With WC, we obtain for a neutral Ge-on-Si antisite (4-fold site) in Si2CGe (space group P63mc) (32-atom cell) a density of states within about 0.4 eV of the Fermi energy of 0.201 states/eV per atom. Calculations on Ga2InSe3 (space group Cm) with PET-OMat-S+D3(BJ) (machine-learned potential) yield a heat of formation of -0.5 eV/atom. With HSE06@PBE, we obtain for a carbon atom occupying a nitrogen lattice site in aluminium nitride (5.56% C-doped) a theoretical width of the largest electronic gap close to EF of 3.511 eV, a net spin magnetization integrated over the cell of 1 μ_B and a max. atomic spin moment ms of 0.177 μ_B. In the lab, undoped AlN (2H, P63mc) shows a band gap of 6.2 eV (direct). With PBEsol, we obtain for the (010) surface of CdZnSe2 (space group Cm) (10.3 Å film) an electron affinity χ of 4.1 eV. With LDA, we obtain for CdCl2-type nickelous iodide (space group R-3m) (remark: not the ground state) a max. atomic spin moment ms of 1.132 μ_B. When it is measured, the ordered moment is 1.6 μB (for Ni, 4.2 K, neutron diffraction). With LDA, we obtain for MoW2NbSe8 (space group P-6m2) (remark: doubtful: it includes the strain energy of another functional's geometry) a heat of formation of -0.7 eV/atom. With PBE, we obtain for the (010) surface of PdNiTe4 (space group C2/m) (8.0 Å film) a theoretical electronic band gap of 0.0 eV. With PBEsol, we obtain for the (100) surface of Bi2Th (space group P4/nmm) (6.8 Å thick layer) a density of states within about 0.2 eV of the Fermi energy of 0.890 states/eV per atom.